Computed values

formula	symmetry	system	theory	remark	result	experiment
Mo2WAl	P4/mmm	-	r2SCAN	-	density 10.78 g/cm³; mean distance to the nearest neighbour 2.720 Å; lattice constant a 3.274 Å; lattice constant c 5.784 Å; mean distance from the Mo site to its 14 nearest neighbours 2.909 Å	-
InVO4	I41/a	-	PBEsol	-	volume 10.9 Å³ per atom	InVO4 (Cmcm): volume 13.53 Å³/atom (diffraction)
CdPb4S4Se	R3m	[11-20] axis strained uniaxially by +0.75%	GW (G0W0 from r²SCAN)	-	computed band gap 0.94 eV	-
ordered Ti0.8Zr0.2Fe	P4/mmm	at p = 6 GPa	r2SCAN	-	elastic constant C33 427.9 GPa; elastic constant C44 86.37 GPa; Poisson's ratio (Hill average) 0.287; longitudinal speed of sound in a polycrystal 7.098 km/s; transverse speed of sound in a polycrystal 3.881 km/s; elastic Debye temperature 549.6 K	-
ordered AlP0.25As0.75	Amm2	-	r2SCAN	-	electron effective mass 0.31 electron masses	-
BaPbBr	R-3m	keeping the BaPbI lattice	r²SCAN+D3(BJ)	-	elastic constant C11 31.98 GPa; elastic constant C12 12.06 GPa; elastic constant C13 -1.50 GPa; elastic constant C33 -6.38 GPa; elastic constant C44 2.35 GPa	-
Hf3Zr3GeSi2	P-62m	+1.5% biaxial strain in the (11-20) plane, other dimensions held	r²SCAN+SOC	-	density of states within about 0.2 eV of the Fermi level 0.509 states/eV per atom	-
YSe2	C2/m	keeping the ScSe2 lattice	rSCAN	-	density of states within about 0.2 eV of the Fermi level 0.155 states/eV per atom	-
Ag2GeSSe2	Cmc21	-	PET-OMAD-S (machine-learned potential)	-	bulk modulus 50 GPa	-
Fe4CoIn5	P4/mmm	-	SevenNet-l3i5 (machine-learned potential)	-	lowest optical phonon at the zone centre (negative if imaginary) 54.14 cm⁻¹	-
YAlB2O6	R-3	-	SevenNet-0 (machine-learned potential)	-	bulk modulus 155 GPa	-
Cs2UO2I4	C2/m	-	BEEF-vdW	-	formation energy -2.02 eV per atom	-
C10H4Cl5NO2S	P-1	-3% uniaxial strain along [001], other dimensions held	HSE06+D3(BJ)	-	electron effective mass 3.72 electron masses	-
paraelectric LiTaO3	-	-	r2SCAN	doubtful	electron effective mass 0.65 electron masses	-
Sn7S2Se2Te3	R-3m	(0001) biaxial strain, ε = +1.2%	r2SCAN	-	volume 28.8 Å³ per atom	-
Ti7InN2	Fm-3m	-	PBEsol+SOC	-	density of states within about 0.2 eV of the Fermi level 1.072 states/eV per atom	-
A15 Nb3Sn	-	-	r²SCAN+SOC	doubtful: the cells may differ in a second way, such as a distortion that only some of them made, so their differences needn't come from the stated change	density of states within about 0.2 eV of the Fermi level 1.379 states/eV per atom	-
rutile RuO2	-	(110) biaxial strain, ε = -0.5%	PBEsol	-	volume 10.2 Å³ per atom	unstrained RuO2 (P42/mnm): volume 10.45 Å³/atom (diffraction)
Ca2Fe2Ge2N	C2/m	-	MS-PBEl	-	density of states within about 0.2 eV of the Fermi level 0.429 states/eV per atom	-
Nb3Ag2	P63/mmc	-	revTPSS	-	density of states within about 0.2 eV of the Fermi level 0.832 states/eV per atom	-
Sn3Bi2Se3Te3	C2/m	+2% biaxial strain in the (010) plane	MACE-MPA-0 (machine-learned potential)	-	energy relative to the unstrained cell 6.556 meV/atom; mean in-plane stress, positive in tension 1.571 GPa	-
MnFe2	Fmmm	-	PBEsol	-	longest distance from Mn to its first shell of neighbours 2.411 Å	-
SrGaSiH	P3m1	+1.2% biaxial strain in the (10-10) plane	SOGGA	-	lowest optical phonon at the zone centre (negative if imaginary) 130.3 cm⁻¹	-
Sc3HfAg4	P4/mmm	-	r2SCAN	-	formation energy -0.17 eV per atom	-